{"formula": "BaGd2MgO5", "sg": "P4/mbm", "xc": "DFT-HSE06", "calculated band-gap energy [eV]": 4.0}
{"formula": "BaMg2O3", "sg": "C2/m", "xc": "DFT-HSE06", "calculated band-gap energy [eV]": 3.9}
{"formula": "Zn3BeSe4", "sg": "P-43m", "xc": "HSE06 with spin-orbit coupling", "calculated band-gap energy [eV]": 2.9}
{"formula": "cubic HgF2", "xc": "DFT-HSE06", "calculated band-gap energy [eV]": 2.9}
{"formula": "Ag8Hg8NiSb7Se16", "sg": "P1", "xc": "r2SCAN+rVV10", "calculated band-gap energy [eV]": 0.0}
{"formula": "chalcopyrite MgSiAs2", "sg": "I-42d", "experimental value": "optical gap = 1.83 eV (at an unstated temperature)", "xc": "DD-RSH-CAM with spin-orbit coupling", "calculated band-gap energy [eV]": 1.8}
{"formula": "La2Si3", "sg": "P-1", "xc": "DFT-r2SCAN", "calculated band-gap energy [eV]": 0.0}
{"formula": "GeTe2", "sg": "I-42d", "experimental value": "GeTe2 (cubic): optical gap = 0.7 eV (film, annealed at 200 °C, crystallised, some Te-Te bonds, Tauc plot)", "xc": "DFT-HSE06", "calculated band-gap energy [eV]": 0.8}
{"formula": "Be7Cd8SnGe16P32", "sg": "I-4", "xc": "HSEsol", "calculated band-gap energy [eV]": 0.0}
{"formula": "Ca3Au2Cd3", "sg": "P-62m", "xc": "DFT-r2SCAN", "calculated band-gap energy [eV]": 0.0}
{"formula": "Rb2CO3", "sg": "P21/c", "xc": "DFT-HSE06", "calculated band-gap energy [eV]": 5.6}
{"formula": "Ca7ZnGe16O40", "sg": "P1", "xc": "DFT-HSE06", "calculated band-gap energy [eV]": 4.5}